Simulation summary

1. Mo8TaW2 (001) (space group No. 12), 11.9 Å slab: hybrid DFT (HSE06) near-Fermi-level density of states (DOS, window half-width ≈ 0.2 eV) 0.489 states/eV per atom
2. Mg2CdS3 (space group Fdd2), (010) surface, 12.1 Å film: hybrid DFT (HSE06) average nearest-neighbor distance 2.425 Å, slab thickness d between the centres of the outermost atoms 10.31 Å, min. internuclear distance 2.360 Å
3. Si2TiZr2 (space group No. 127): HISS computed band gap E_g 0.00 eV
4. ordered GaAs0.625Sb0.375 (space group No. 81), neutral Sb on the As site (site 1 of 4), relative to the pure elements, supercell of 32 atoms: PET-OMat-S (machine-learned potential) formation energy E_f 0.46 eV
5. NbNi2Sn (space group No. 225), In at the Sn position, sublattice concentration 1/8: hybrid DFT (HSE06) near-Fermi-level density of states (DOS, window half-width ≈ 0.4 eV) 0.344 states/eV per atom
6. lithia (Li2O) (space group No. 225), (311) face, 18.0 Å slab: HISS ionization potential (IP) 5.67 eV
7. Au4In2Sb (10-11) (space group No. 166), 15.6 Å slab: WC electron work function 4.51 eV
8. BiGaPt2Zr2 (space group No. 122): HSEsol+SOC computed band gap E_g 1.11 eV
9. MoNi8 (space group No. 139), neutral H interstitial defect, molybdenum-rich, 27 atoms/cell: hybrid DFT (HSE06) (remark: doubtful: it includes the strain energy of another functional's geometry) formation energy E_f -0.23 eV
10. BaO8TiV2 (space group No. 164): GW (G0W0 from r²SCAN) computed band gap E_g 4.28 eV
11. AgCl6K2V (space group No. 164): DFT (r2SCAN) magnetization M 0.20 μB/atom
12. CuNi3 (110) (space group No. 123), 7.0 Å slab: DFT (PBEsol) magnetization M 0.45 μB/atom
13. ordered Sn0.5Ge1.5SiN4 (space group No. 12), neutral Ge-site vacancy (6-fold site), relative to the pure elements, supercell of 28 atoms: DFT (r2SCAN) (remark: doubtful) formation energy E_f 6.50 eV
14. TiHf2NbC4 (space group R3m), neutral Ti-on-Nb antisite, 32-atom cell, from the pure elements: DFT (PBEsol) formation energy E_f -0.42 eV
15. Br4Cl2IrK2 (110) (space group No. 12), 11.5 Å slab: SevenNet-0 (machine-learned potential) surface formation energy 0.05 J/m2
16. InPSr (100) (space group No. 129), 4.3 Å slab: TM (remark: doubtful: it includes the strain energy of another functional's geometry) surface formation energy 0.79 J/m2
17. scheelite-type lutetium orthovanadate: hybrid DFT (HSE06) volume per atom 11.4 Å3/atom; vs experiment: LuVO4 (I41/amd): volume = 12.80 Å³/atom (298 K, diffraction)
18. YHfP2, (11-20) film, about 8 Å thick (on the ordered crystal's own axes): DFT (r2SCAN) near-Fermi-level density of states (DOS, window half-width ≈ 0.2 eV) 0.391 states/eV per atom
19. ZrPtSi (space group P31m), Sn substituting for Si (next to 3 Pt and 6 Zr), 1 in 9: PET-OMAD-S (machine-learned potential) energy of substitution 1.60 eV
20. WC-type molybdenum mononitride, Zn at the Mo position, 5.56% Zn doping: DFT (LDA) near-Fermi-level density of states (DOS, window half-width ≈ 0.4 eV) 0.499 states/eV per atom
21. AlCo2Ge (space group No. 123), In at the Ge position, sublattice concentration 1/8: OFR2 (remark: doubtful: the cells may be in different spin or electronic states, so their differences needn't come from the stated change) near-Fermi-level density of states (DOS, window half-width ≈ 0.4 eV) 0.365 states/eV per atom
22. NiPt5 (10-10) (space group No. 189), 8.1 Å slab: DFT (r2SCAN) (remark: doubtful) surface formation energy 1.98 J/m2
23. La2Pd6B (space group R-3m): DFT (PBEsol) lowest optical phonon frequency at Γ (imaginary shown as negative) 69.45 1/cm
24. ordered Sn0.5Ge0.5Sb2Te4 (space group No. 6), neutral Sb-site vacancy (site 3 of 4), relative to the pure elements, supercell of 28 atoms: DFT (LDA) (remark: doubtful: it includes the strain energy of another functional's geometry) formation energy E_f 1.41 eV